First-principles data

DFT-PBEsol run on rhombohedral CGeSi8 (#160) finished: Debye temperature from elastic constants = 563.0 K
DFT-HSE06 run on CaAg2Ge2 (I4/mmm), +2% uniaxial strain along [110] finished: mean atomic volume = 20.8 Å³/atom; vs measured: unstrained CaAg2Ge2 (I4/mmm): volume 20.49 Å³/atom (diffraction)
HISS run on FeSi-type cobalt monosilicide, uniaxial strain ∥ [111]: +1.5% finished: mean atomic volume = 10.2 Å³/atom
mBEEF run on cubic Al4LaY (#216) finished: DOS within ~0.2 eV of E_F = 0.614 states/eV per atom
MACE-MPA-0 (machine-learned potential) run on Ta4W4CuRu (Cmmm) finished: shear modulus (VRH average) = 92.76 GPa, modulus of elasticity (Hill average) = 249.0 GPa, highest zone-center phonon frequency of the computed cell = 168.4 cm-1, alloy formation enthalpy from the I4/mmm parent compounds Ta2W2Ru and Ta2W2Cu = 9.119 meV atom⁻¹, Poisson's ratio (Voigt–Reuss–Hill average) = 0.342, longitudinal wave speed c_L in a polycrystal = 4.835 km/s
DFT-HSE06 run on monoclinic Rb2CsKAg4S4 (#12), ε_biax = +2% in the (100) plane, all other strains zero finished: mean distance to the closest neighbouring atom = 2.902 Å, shortest bond length from S to its first coordination sphere = 2.567 Å, first-shell S bond distance (max.) = 2.621 Å
OFR2 run on tetragonal NbAuIn2 (#123) finished: mean atomic volume = 18.9 Å³/atom
PET-OMat-S (machine-learned potential) run on PtRuNi2Si2 (P4mm) finished: shear modulus (VRH average) = 73.59 GPa, modulus of elasticity (Hill average) = 198.1 GPa, C11 = 253.0 GPa, C12 = 194.7 GPa, C13 = 172.5 GPa, C33 = 357.3 GPa
LAK run on CsK2Tl3I6 (Cm) (remark: doubtful: it includes the strain energy of another functional's geometry) finished: E_form = -1.39 eV atom⁻¹
DFT-r2SCAN run on tetragonal Ru4Al3Ge (#123) finished: C33 = 370.3 GPa, C44 = 102.9 GPa, Poisson's ratio (Voigt–Reuss–Hill average) = 0.291, longitudinal wave speed c_L in a polycrystal = 6.523 km/s, polycrystalline transverse sound velocity = 3.538 km/s, Debye temperature from elastic constants = 496.1 K
r2SCAN+D4 run on rhombohedral Mg2CdZnS4 (#160) finished: mean atomic volume = 17.7 Å³/atom
DFT-HSE06 run on orthorhombic CdBe4S2Se3 (#44), uniaxial strain ∥ [010]: +3% finished: theoretical E_g = 3.04 eV
PET-OMat-S (machine-learned potential) run on Y2IrAuC (P4/mmm) finished: mean atomic volume = 19.4 Å³/atom
GFN1-xTB (tight binding) run on tellurobismuthite (bismuth telluride), ε = -3.6% along [1-100], all other strain components zero (remark: without LO-TO splitting) finished: maximum zone-center phonon frequency (no LO-TO splitting) = 186 cm-1; vs measured: unstrained Bi2Te3 (R-3m): highest zone-centre phonon 134 cm⁻¹ (single crystal, 298 K, A1g Raman mode, bulk, Raman spectroscopy)
DFT-r2SCAN run on Al4PAs3 (Pmm2), -1.5% uniaxial strain along [001] finished: lowest optical-branch frequency at the BZ center (negative for an imaginary mode) = 94.35 cm-1, average lattice thermal conductivity at room temperature = 57.72 W m⁻¹ K⁻¹, direction-averaged lattice contribution to the thermal conductivity at room temperature with every element isotopically pure = 57.72 W m⁻¹ K⁻¹
DFT (LDA) run on hexagonal CsScO2 (#194) finished: total (electronic + ionic) dielectric constant = 21.3
mBJ run on tetragonal AgMn2InTe4 (#121), (001)-plane biaxial strain: -0.75% finished: net spin moment = 0.00 μB per atom
DFT-HSE06 run on orthorhombic Ca2Mg2Au4AlGa (#21) finished: mean atomic volume = 21.5 Å³/atom
MACE-MPA-0 (machine-learned potential) run on monoclinic Na2LaBiSe4 (#10) (remark: without LO-TO splitting) finished: maximum zone-center phonon frequency (no LO-TO splitting) = 183 cm-1
r2SCAN+D3(BJ) run on triclinic AsSe2S3F (#1) finished: K_0 = 14 GPa
r2SCAN+rVV10 run on monoclinic Ti3TaSe6Te2 (#10) finished: volumetric mass density = 6.228 g/cm³, mean distance to the closest neighbouring atom = 2.594 Å, lattice parameter a = 6.203 Å, unit-cell parameter b = 3.575 Å, cell length c = 12.67 Å, β (conventional cell) = 90.02 degrees
optB88-vdW run on WNi2 (Immm) finished: DOS within ~0.2 eV of E_F = 0.602 states/eV per atom, avg. Fermi velocity v_F = 4.218 10⁵ m/s
TASK run on tetragonal Ba2TlSbO6 (#87), P = 8 GPa finished: theoretical E_g = 1.71 eV
r2SCAN+D3(BJ) run on monoclinic SiSSe (#12) finished: shortest Si nearest-neighbor distance = 2.133 Å